Calculated properties

Compound & Symmetry & Case & experiment & Theory & Remark & Result \\
\hline
Br1 Cl1 Li6 O2 & No. 123 & +3.6% uniaxial deformation along [001] & - & DFT (PBE) & - & a-axis length 3.900 angstrom; lattice parameter c 8.159 angstrom; D$_{calc}$ 2.529 g/cm^3; ⟨d$_{NN}$⟩ 2.129 angstrom; shortest Li–X distance (X in the first shell) 1.950 angstrom; maximum first-shell bond length around lithium 2.090 angstrom \\
CsLuS2 & P63/mmc & -1.5% biaxial strain in the (0001) plane & unstrained CsLuS2 (P63/mmc): a = 3.98 Å & DFT (PBEsol) & - & a-axis length 3.894 angstrom; lattice parameter c 15.92 angstrom; D$_{calc}$ 5.911 g/cm^3; ⟨d$_{NN}$⟩ 2.854 angstrom; shortest Cs–X distance (X in the first shell) 3.380 angstrom; maximum first-shell bond length around cesium 3.380 angstrom \\
Al1 C2 Ge1 Sc4 & No. 187 & - & - & DFT (PBE) & - & a-axis length 3.303 angstrom; lattice parameter c 14.56 angstrom; D$_{calc}$ 3.663 g/cm^3; ⟨d$_{NN}$⟩ 2.472 angstrom; shortest Sc–X distance (X in the first shell) 2.273 angstrom; maximum first-shell bond length around scandium 2.273 angstrom \\
MnP2FeO6 & R3 & -0.5% biaxial strain in the (0001) plane & - & DFT (PBE) & - & a-axis length 5.595 angstrom; lattice parameter c 17.18 angstrom; D$_{calc}$ 2.873 g/cm^3; ⟨d$_{NN}$⟩ 1.658 angstrom; shortest Mn–X distance (X in the first shell) 2.026 angstrom; maximum first-shell bond length around manganese 2.026 angstrom \\
thortveitite (scandium disilicate) & No. 12 & biaxial ε$_∥$ = +1%, (001) plane & Sc2Si2O7 (C2/m): a = 6.503, b = 8.498, c = 4.682 Å (structure refinement, on the paper's own axes); unstrained Sc2Si2O7 (C2/m): density 3.39 g/cm³ & DFT (PBE) & - & a-axis length 6.619 angstrom; b lattice parameter 8.664 angstrom; lattice parameter c 4.694 angstrom; D$_{calc}$ 3.271 g/cm^3; ⟨d$_{NN}$⟩ 1.727 angstrom; shortest Si–X distance (X in the first shell) 1.628 angstrom \\
Al1 Ga3 O6 & No. 146 & biaxial ε$_∥$ = +3%, (0001) plane & - & DFT (PBE) & - & a-axis length 5.151 angstrom; lattice parameter c 13.26 angstrom; D$_{calc}$ 5.432 g/cm^3; ⟨d$_{NN}$⟩ 1.962 angstrom; shortest O–X distance (X in the first shell) 1.933 angstrom; maximum first-shell bond length around oxygen 2.154 angstrom \\
ferruccite (NaBF4) & Cmcm & +2% biaxial strain in the (001) plane & NaBF4 (Cmcm): a = 6.842, b = 6.272, c = 6.795 Å (293 K, synchrotron powder XRD, on the paper's own axes); unstrained NaBF4 (orthorhombic, Cmcm): density 2.47 g/cm³ (293 K) & DFT (PBE) & - & a-axis length 7.073 angstrom; lattice parameter c 6.880 angstrom; D$_{calc}$ 2.327 g/cm^3; ⟨d$_{NN}$⟩ 1.569 angstrom; shortest B–X distance (X in the first shell) 1.415 angstrom; maximum first-shell bond length around boron 1.423 angstrom \\
Mn2 Se1 Te1 & No. 187 & biaxial ε$_∥$ = -2.4%, (0001) plane & - & DFT (PBE) & - & a-axis length 3.827 angstrom; lattice parameter c 6.456 angstrom; D$_{calc}$ 6.418 g/cm^3; ⟨d$_{NN}$⟩ 2.702 angstrom; shortest Te–X distance (X in the first shell) 2.810 angstrom; maximum first-shell bond length around tellurium 2.810 angstrom \\
As1 Na6 O8 P1 & No. 195 & under 2.5 GPa & - & DFT (r2SCAN) & - & a-axis length 5.876 angstrom; D$_{calc}$ 3.043 g/cm^3; ⟨d$_{NN}$⟩ 1.860 angstrom; shortest As–X distance (X in the first shell) 1.697 angstrom; maximum first-shell bond length around arsenic 1.697 angstrom; ΔV/V$_0$ -3.998 % \\
Bi1 Cu1 O2 & No. 71 & biaxial ε$_∥$ = -0.75%, (010) plane & - & DFT (r2SCAN) & - & a-axis length 3.961 angstrom; b lattice parameter 5.943 angstrom; lattice parameter c 11.11 angstrom; D$_{calc}$ 7.734 g/cm^3; ⟨d$_{NN}$⟩ 1.911 angstrom; shortest O–X distance (X in the first shell) 1.817 angstrom \\
M'-gadolinium tantalate & - & - & a = 5.17 Å (on the paper's own axes) & PBE+U & - & a-axis length 5.208 angstrom; b lattice parameter 5.588 angstrom; lattice parameter c 5.398 angstrom; lattice parameter β (conventional cell) 96.70 deg \\
Gd1 Ni10 Si2 & No. 71 & - & - & PBE+U & - & a-axis length 4.770 angstrom; b lattice parameter 7.984 angstrom; lattice parameter c 8.245 angstrom \\
Ge3 La1 V1 & No. 194 & - & a = 6.259, c = 5.699 Å (polycrystal, powder X-ray diffraction) & DFT (PBE) & - & a-axis length 6.309 angstrom; lattice parameter c 5.669 angstrom \\
Mo1 Si4 Ti1 & No. 38 & - & - & DFT (PBEsol) & - & a-axis length 3.575 angstrom; b lattice parameter 3.455 angstrom; lattice parameter c 13.46 angstrom; D$_{calc}$ 5.116 g/cm^3; ⟨d$_{NN}$⟩ 2.489 angstrom \\
baddeleyite titanium dioxide & - & biaxial ε$_∥$ = +3%, (100) plane & - & DFT (PBEsol) & doubtful & a-axis length 4.754 angstrom; maximum first-shell bond length around titanium 2.435 angstrom; strain along the (100) plane normal -0.952 % \\
Hf1 Pt1 Se4 & No. 10 & biaxial ε$_∥$ = +3%, (100) plane & - & PBE+D3(BJ) & - & a-axis length 5.699 angstrom; b lattice parameter 3.855 angstrom; lattice parameter c 6.294 angstrom; D$_{calc}$ 8.285 g/cm^3; ⟨d$_{NN}$⟩ 2.588 angstrom; shortest Hf–X distance (X in the first shell) 2.670 angstrom \\
Hf3 Nb1 S8 & No. 221 & under 4.5 GPa & - & DFT (r2SCAN) & - & a-axis length 6.090 angstrom; D$_{calc}$ 6.506 g/cm^3; ⟨d$_{NN}$⟩ 2.623 angstrom; average distance from the S site to its 4 nearest neighbors 2.637 angstrom \\
Ba1 C1 Cl1 N1 Te1 & No. 11 & - & - & DFT (PBE) & - & a-axis length 6.048 angstrom; b lattice parameter 4.657 angstrom; lattice parameter c 10.26 angstrom; D$_{calc}$ 3.808 g/cm^3; ⟨d$_{NN}$⟩ 2.084 angstrom; lattice parameter β (conventional cell) 99.79 deg \\
niobium diphosphide & No. 12 & - & density 5.392 g/cm³ (X-ray) & DFT (PBEsol) & - & a-axis length 8.816 angstrom; b lattice parameter 3.239 angstrom; lattice parameter c 7.491 angstrom; D$_{calc}$ 5.494 g/cm^3; ⟨d$_{NN}$⟩ 2.448 angstrom; lattice parameter β (conventional cell) 118.9 deg \\
Ga1 In1 N2 & No. 8 & +0.5% uniaxial deformation along [001] & - & DFT (PBEsol) & - & a-axis length 12.35 angstrom; b lattice parameter 3.340 angstrom; lattice parameter c 8.051 angstrom; D$_{calc}$ 6.607 g/cm^3; ⟨d$_{NN}$⟩ 2.011 angstrom; shortest Ga–X distance (X in the first shell) 1.915 angstrom \\
Hf2 S1 Se1 Te2 & No. 156 & - & - & PBE+D3(BJ) & - & a-axis length 3.760 angstrom; lattice parameter c 25.21 angstrom; D$_{calc}$ 7.779 g/cm^3; ⟨d$_{NN}$⟩ 2.707 angstrom \\
Cd1 Ge1 H2 O4 & No. 6 & biaxial ε$_∥$ = -2%, (001) plane & - & DFT (PBEsol) & - & a-axis length 4.483 angstrom; b lattice parameter 2.980 angstrom; lattice parameter c 5.218 angstrom; D$_{calc}$ 5.983 g/cm^3; ⟨d$_{NN}$⟩ 1.395 angstrom; shortest H–X distance (X in the first shell) 1.088 angstrom \\
GeSiO4 & P2/c & +2% biaxial strain in the (001) plane & - & DFT (PBE) & - & a-axis length 4.337 angstrom; b lattice parameter 5.353 angstrom; lattice parameter c 4.620 angstrom; D$_{calc}$ 5.101 g/cm^3; ⟨d$_{NN}$⟩ 1.805 angstrom; shortest Ge–X distance (X in the first shell) 1.871 angstrom \\
orthorhombic tridymite (silica) & No. 20 & biaxial ε$_∥$ = -1.2%, (001) plane & SiO2 (C2221): a = 5.034, b = 8.755, c = 8.212 Å (diffraction, on the paper's own axes); unstrained SiO2 (α-tridymite, C2221): density 2.26 g/cm³ (natural mineral) & DFT (PBE) & - & a-axis length 4.988 angstrom; b lattice parameter 8.816 angstrom; lattice parameter c 8.385 angstrom; D$_{calc}$ 2.165 g/cm^3; ⟨d$_{NN}$⟩ 1.620 angstrom; shortest Si–X distance (X in the first shell) 1.615 angstrom \\
NiCO3 & R-3c & - & a = 4.612, c = 14.735 Å (calcite type), density 4.39 g/cm³ (calcite type) & DFT (r2SCAN) & - & a-axis length 4.597 angstrom; lattice parameter c 14.62 angstrom; D$_{calc}$ 4.420 g/cm^3; ⟨d$_{NN}$⟩ 1.445 angstrom; shortest C–X distance (X in the first shell) 1.290 angstrom; maximum first-shell bond length around carbon 1.290 angstrom \\
MgZnSn2O6 & Pm & +0.5% uniaxial strain along [010] & - & DFT (PBEsol) & - & a-axis length 7.032 angstrom; b lattice parameter 3.434 angstrom; lattice parameter c 9.796 angstrom; D$_{calc}$ 5.947 g/cm^3; ⟨d$_{NN}$⟩ 2.035 angstrom; shortest O–X distance (X in the first shell) 2.007 angstrom \\
hafnium titanate & No. 115 & - & HfTiO4 (Pbcn): density 7.21 g/cm³ & DFT (PBEsol) & - & a-axis length 3.467 angstrom; lattice parameter c 5.112 angstrom; D$_{calc}$ 7.846 g/cm^3; ⟨d$_{NN}$⟩ 1.977 angstrom; d$_{min}$(Ti–any atom) 1.953 angstrom \\
B2 AuZn & - & under 15 GPa & AuZn (B2, Pm-3m) at ambient pressure: a = 3.12 Å & DFT (PBEsol) & - & a-axis length 3.039 angstrom; D$_{calc}$ 15.52 g/cm^3; ⟨d$_{NN}$⟩ 2.632 angstrom; shortest Zn–X distance (X in the first shell) 2.632 angstrom; maximum first-shell bond length around zinc 2.632 angstrom; ΔV/V$_0$ -7.928 % \\
Cd3 Hg1 S4 & No. 156 & +2% uniaxial deformation along [11$\bar{2}$0] & - & DFT (r2SCAN) & - & a-axis length 4.166 angstrom; lattice parameter c 13.51 angstrom; D$_{calc}$ 5.366 g/cm^3; ⟨d$_{NN}$⟩ 2.553 angstrom; shortest Hg–X distance (X in the first shell) 2.568 angstrom; maximum first-shell bond length around mercury 2.577 angstrom \\
Ni1 Rb1 Sm1 Te3 & No. 63 & - & - & DFT (PBE) & - & a-axis length 4.362 angstrom; b lattice parameter 17.85 angstrom; lattice parameter c 10.70 angstrom \\
Ga2 N5 Sc3 & No. 139 & biaxial ε$_∥$ = +1.2%, (001) plane & - & DFT (PBE) & - & a-axis length 3.179 angstrom; lattice parameter c 21.93 angstrom; D$_{calc}$ 5.162 g/cm^3; ⟨d$_{NN}$⟩ 2.161 angstrom; shortest Sc–X distance (X in the first shell) 2.153 angstrom; maximum first-shell bond length around scandium 2.288 angstrom \\
24R-zinc sulphide & - & -1% uniaxial deformation along [0001] & unstrained ZnS (21R, R3m): a = 3.82, c = 65.52 Å (hexagonal axes); unstrained ZnS (α, hexagonal, P63mc): density 3.98 g/cm³ & DFT (PBEsol) & - & a-axis length 3.798 angstrom; lattice parameter c 73.58 angstrom; D$_{calc}$ 4.226 g/cm^3; ⟨d$_{NN}$⟩ 2.313 angstrom; shortest S–X distance (X in the first shell) 2.311 angstrom; maximum first-shell bond length around sulfur 2.319 angstrom \\